DFT results

Calculations on InBNSb in R3m with GGA-PBEsol (remark: doubtful: it includes the strain energy of another functional's geometry) yield a formation energy of 0.09 eV per atom.
With MACE-MPA-0 (machine-learned potential), we obtain for Sr2TiZrO6 in P4mm a volume of 13.8 Å³ per atom.
Calculations on NbTaLi8K2O10 in P1 with r²SCAN (remark: doubtful: it includes the strain energy of another functional's geometry) yield a formation energy of -2.45 eV per atom.
Calculations on V2SiN2S2 in P-6m2 (ε_biax = -0.8% in the (0001) plane) with GGA-PBEsol yield an energy relative to the unstrained cell of 2.450 meV/atom and a mean in-plane stress, positive in tension of -4.357 GPa.
With PBE+D3(BJ), we obtain for ScB3N4 in Imm2 (lattice fixed to that of AlB3N4) a density of states within about 0.2 eV of the Fermi level of 0.210 states/eV per atom.
As measured, NiWO4 (P2/c) has a = 4.599, b = 5.664, c = 4.91 Å (powder X-ray diffraction, on the paper's own axes). With r²SCAN, we obtain for NiWO4 in P2/c (remark: not the ground state) a lattice constant a of 4.583 Å, a lattice constant b of 5.661 Å, a lattice constant c of 4.903 Å, a density of 8.004 g/cm³, a mean distance to the nearest neighbour of 1.874 Å and a β of the conventional cell of 90.16 °.
Measurements on NiLuSb (F-43m) find a volume of 20.04 Å³/atom (diffraction). Calculations on half-Heusler NiLuSb in F-43m with PET-OMat-S (machine-learned potential) yield a volume of 20.4 Å³ per atom.
Measurements on unstrained In5RhCe (P4/mmm) find a band gap of 0 eV (a metal, no gap). With GGA-PBE, we obtain for In5RhCe in P4/mmm (ε_biax = -1.2% in the (001) plane) a calculated band gap of 0.00 eV.
With DFT-LDA, we obtain for a nanosheet of germanium(II) sulfide (uniaxially strained in-plane by -0.8%, normal to a shortest lattice vector) an electron affinity of 3.76 eV.
With r2SCAN+rVV10, we obtain for NiCoSi4 in R-3m a formation energy of -0.44 eV per atom.
With PET-OMAD-S (machine-learned potential), we obtain for ZnAgLa2Sb4 in P-4m2 (ε_biax = -2% in the (001) plane) an energy relative to the unstrained cell of 6.609 meV/atom and a mean in-plane stress, positive in tension of -2.107 GPa.
With r2SCAN+D3(BJ), we obtain for SnHfSe2Te2 in Pm (ε_biax = +1.2% in the (100) plane) a volume of 29.9 Å³ per atom.
Calculations on AlGa2P3 in P3m1 (ε_biax = +2.4% in the (0001) plane) with RPBE+D3(BJ) yield a calculated smallest direct gap of 1.324 eV.
With GGA-PBE, we obtain for Ta2Nb2VN5 in C2/m (at 9 GPa) a density of states within about 0.2 eV of the Fermi level of 0.451 states/eV per atom.
In experiments on unstrained BN (P63/mmc), the volume is 9.04 Å³/atom (diffraction). With GFN1-xTB (tight binding), we obtain for h-BN in P63/mmc (+1.5% uniaxial strain along [1-100]) a volume of 9.3 Å³ per atom.
In experiments on LiCl (phase not stated), the band gap is 9.4 eV (minimum gap). Calculations on wurtzite lithium chloride with GW (G0W0@PBE) yield a calculated band gap of 8.92 eV.